Calculated properties

tetragonal CuFeSb (P4/nmm, No. 129); DFT-r2SCAN; unit-cell edge length a 3.875 Å; c-axis length 6.369 Å; density 8.376 g/cm³; nearest-neighbor distance averaged over all atoms 2.638 Å; vs lab value: a = 3.912, c = 6.262 Å (polycrystal, 300 K, structure refinement)
orthorhombic Sr2Sb2O7 (Imma, No. 74); DFT-r2SCAN; unit-cell edge length a 7.483 Å; lattice parameter b 10.40 Å; c-axis length 7.714 Å; density 5.873 g/cm³; nearest-neighbor distance averaged over all atoms 2.054 Å; smallest first-neighbour distance of oxygen 1.931 Å; vs lab value: a = 7.456, b = 10.371, c = 7.686 Å (powder, on the paper's own axes)
orthorhombic Zr4RuCu (Cmmm, No. 65), -0.5% (100) biaxial strain; DFT-r2SCAN; unit-cell edge length a 4.650 Å; lattice parameter b 10.71 Å; c-axis length 4.599 Å; density 7.679 g/cm³; nearest-neighbor distance averaged over all atoms 2.820 Å; smallest first-neighbour distance of zirconium 2.815 Å
MgNiCuZn (F-43m), at 2.5 GPa; DFT-r2SCAN; unit-cell edge length a 5.879 Å; density 6.927 g/cm³; nearest-neighbor distance averaged over all atoms 2.546 Å; smallest first-neighbour distance of zinc 2.546 Å; longest Zn bond length in the first coordination shell 2.546 Å; relative change in volume ΔV/V0 -2.049 %
monoclinic CuBOSe (Cc, No. 9), at 6 GPa; DFT-PBEsol; unit-cell edge length a 6.636 Å; lattice parameter b 8.237 Å; c-axis length 4.224 Å; density 5.935 g/cm³; nearest-neighbor distance averaged over all atoms 1.784 Å; smallest first-neighbour distance of boron 1.407 Å
tetragonal SrMgPd2Ga (I-4m2, No. 119); DFT-r2SCAN (remark: doubtful: the k-mesh, or the interpolation on it, may be too coarse); unit-cell edge length a 4.258 Å; c-axis length 11.51 Å
rhombohedral Li3AgCl4 (R3m, No. 160), -1% (0001) biaxial strain; DFT-r2SCAN; unit-cell edge length a 3.874 Å; c-axis length 39.88 Å; density 2.599 g/cm³; nearest-neighbor distance averaged over all atoms 2.374 Å; smallest first-neighbour distance of lithium 2.347 Å; longest Li bond length in the first coordination shell 2.381 Å
Ge2SiN4 (Fd-3m), +1% biaxial strain in the (111) plane; DFT-r2SCAN; unit-cell edge length a 8.103 Å; density 5.729 g/cm³; nearest-neighbor distance averaged over all atoms 1.859 Å; smallest first-neighbour distance of germanium 1.995 Å; longest Ge bond length in the first coordination shell 1.996 Å; strain along the (111) plane normal -0.282 %
trigonal TiSi2C3 (P3m1, No. 156), at 10 GPa; DFT-r2SCAN; unit-cell edge length a 3.105 Å; c-axis length 15.44 Å; density 3.609 g/cm³; nearest-neighbor distance averaged over all atoms 1.889 Å; smallest first-neighbour distance of silicon 1.833 Å; longest Si bond length in the first coordination shell 1.891 Å
Ag2ZnPbSe4 (I-42m), at 3 GPa; DFT-r2SCAN; unit-cell edge length a 5.771 Å; c-axis length 12.36 Å; density 6.487 g/cm³; nearest-neighbor distance averaged over all atoms 2.494 Å; average Se-site bond length (4 nearest neighbors) 2.563 Å
SrO2 (C2/c); DFT-PBEsol; unit-cell edge length a 7.174 Å; lattice parameter b 3.824 Å; c-axis length 7.366 Å; density 4.460 g/cm³; nearest-neighbor distance averaged over all atoms 1.840 Å; β angle of the conventional unit cell 118.2 °; vs lab value: SrO2 (tetragonal, I4/mmm): density = 4.78 g/cm³ (298 K)
Al4P3As (I-42m), -1.2% uniaxial strain along [001]; DFT-r2SCAN; unit-cell edge length a 5.544 Å; c-axis length 10.91 Å; density 2.731 g/cm³; nearest-neighbor distance averaged over all atoms 2.377 Å; smallest first-neighbour distance of phosphorus 2.365 Å; longest P bond length in the first coordination shell 2.375 Å
MgZnO2 (P3m1); DFT-r2SCAN; unit-cell edge length a 3.260 Å; c-axis length 10.28 Å; density 4.271 g/cm³; nearest-neighbor distance averaged over all atoms 1.971 Å; smallest first-neighbour distance of oxygen 1.960 Å; longest O bond length in the first coordination shell 1.992 Å
InGa2AlAs4 (Pmm2), +2.4% biaxial strain in the (100) plane; DFT-HSE06; unit-cell edge length a 4.035 Å; lattice parameter b 4.187 Å; c-axis length 11.89 Å; density 4.803 g/cm³; nearest-neighbor distance averaged over all atoms 2.508 Å; smallest first-neighbour distance of indium 2.632 Å
LiMgZrAu (F-43m); DFT-r2SCAN; unit-cell edge length a 6.575 Å; density 7.464 g/cm³; nearest-neighbor distance averaged over all atoms 2.847 Å
tetragonal TiNbAl2 (P4/mmm, No. 123); DFT-r2SCAN; unit-cell edge length a 3.984 Å; c-axis length 4.103 Å; density 4.966 g/cm³; nearest-neighbor distance averaged over all atoms 2.817 Å
trigonal InGa4AlSb6 (P3m1, No. 156), uniaxial strain ∥ [11-20]: -4.5%; DFT-r2SCAN; unit-cell edge length a 4.392 Å; c-axis length 21.71 Å; density 5.442 g/cm³; nearest-neighbor distance averaged over all atoms 2.650 Å; smallest first-neighbour distance of antimony 2.639 Å; longest Sb bond length in the first coordination shell 2.817 Å
triclinic FeN4 (P-1, No. 2), -2% (001) biaxial strain; DFT-r2SCAN; unit-cell edge length a 2.900 Å; lattice parameter b 3.672 Å; c-axis length 3.799 Å; density 5.139 g/cm³; nearest-neighbor distance averaged over all atoms 1.437 Å; smallest first-neighbour distance of nitrogen 1.312 Å
monoclinic Hf2NbC3 (C2/m, No. 12); DFT-r2SCAN; unit-cell edge length a 5.612 Å; lattice parameter b 3.239 Å; c-axis length 7.945 Å; density 11.17 g/cm³; nearest-neighbor distance averaged over all atoms 2.283 Å; average distance d_avg from Nb to the 6 nearest atoms 2.265 Å
Mg2PN3 (Cmc21), -2% biaxial strain in the (100) plane; DFT-r2SCAN; unit-cell edge length a 9.855 Å; lattice parameter b 5.532 Å; c-axis length 4.598 Å; density 3.222 g/cm³; nearest-neighbor distance averaged over all atoms 1.768 Å; smallest first-neighbour distance of nitrogen 1.613 Å; vs lab value: Mg2PN3 (Cmc21): a = 9.705 Å (powder X-ray diffraction, on the paper's own axes)
tetragonal Ca3W2N6 (I4/mmm, No. 139), -1.2% (001) biaxial strain; DFT-r2SCAN; unit-cell edge length a 3.838 Å; c-axis length 19.86 Å; density 6.492 g/cm³; nearest-neighbor distance averaged over all atoms 2.041 Å; smallest first-neighbour distance of tungsten 1.814 Å; longest W bond length in the first coordination shell 1.966 Å
monoclinic ScBiS2 (C2/c, No. 15), uniaxial strain ∥ [010]: -2.4%; DFT-PBEsol; unit-cell edge length a 16.88 Å; lattice parameter b 3.549 Å; c-axis length 6.360 Å; density 5.592 g/cm³; nearest-neighbor distance averaged over all atoms 2.580 Å; smallest first-neighbour distance of bismuth 2.756 Å
AgSn2Te3 (Immm); DFT-r2SCAN; unit-cell edge length a 4.368 Å; lattice parameter b 6.156 Å; c-axis length 13.03 Å; density 6.904 g/cm³; nearest-neighbor distance averaged over all atoms 3.054 Å; smallest first-neighbour distance of silver 3.028 Å
tetragonal Mg2YSi2 (P4/mmm, No. 123), +1.6% (001) biaxial strain; DFT-r2SCAN; unit-cell edge length a 4.239 Å; c-axis length 5.759 Å; density 3.107 g/cm³; nearest-neighbor distance averaged over all atoms 2.651 Å; smallest first-neighbour distance of yttrium 3.208 Å; longest Y bond length in the first coordination shell 3.208 Å